Calculations on Ag$_2$Cu$_7$Pd$_3$ in #115 with AM05 yield a calculated energy gap of 0.00 eV. With SCAN, we obtain for Bi2O2Se in I4/mmm (-0.8% biaxial strain in the (110) plane) (remark: doubtful: it includes the strain energy of another functional's geometry) a strain energy of 3.334 meV per atom. With MACE-MPA-0 (machine-learned potential), we obtain for half-Heusler BiLiMg an E$_{form}$ of -0.40 eV per atom. With r²SCAN, we obtain for ordered PbHf$_{0.5}$Ti$_{0.5}$O$_3$ in #107 (at 5 GPa) a calculated E$_g$^dir of 3.007 eV. Calculations on BiS$_4$V in #10 with PBE+D3(BJ) yield an E$_{form}$ of -0.55 eV per atom. With r²SCAN, we obtain for HfSi2 in Fddd a cell volume per atom of 16.0 Å³/atom. As measured, HfSi2 (Cmcm) has a volume of 16.23 Å³/atom (diffraction). Calculations on PbTl in #166 with GGA-PBEsol yield a density of states at the Fermi level of 0.455 states/eV per atom, a mean Fermi velocity ⟨v$_F$⟩ of 11.78 10⁵ m/s, a G$_H$ of 7.35 GPa, a Young's modulus E in the Hill approximation of 20.70 GPa, an elastic stiffness coefficient c$_{11}$ of 51.84 GPa and an elastic stiffness coefficient c$_{12}$ of 32.81 GPa. Calculations on Ge$_2$NiPd in #31 (+0.75% biaxial strain in the (001) plane) with SevenNet-l3i5 (machine-learned potential) yield a cell volume per atom of 15.2 Å³/atom. Calculations on Cu2In5 in I4/mmm with GGA-PBE yield an electronic density of states near the Fermi level (within about 0.2 eV) of 0.446 states/eV per atom. With LAK, we obtain for I$_2$P$_2$PbSb$_2$ in #160 (remark: doubtful: it includes the strain energy of another functional's geometry) an E$_{form}$ of 0.15 eV per atom. With GGA-PBE, we obtain for Pd2Ni2GeSi in P-6m2 a cell volume per atom of 13.4 Å³/atom. Calculations on GaN$_2$Y in #166 with PET-OMat-S (machine-learned potential) (remark: doubtful: the cell is unstable against strain in DFT) yield an elastic stiffness coefficient c$_{11}$ of 286.2 GPa, an elastic stiffness coefficient c$_{12}$ of 134.1 GPa, an elastic stiffness coefficient c$_{13}$ of 87.23 GPa, an elastic stiffness coefficient c$_{33}$ of 316.9 GPa and an elastic stiffness coefficient c$_{44}$ of 51.28 GPa.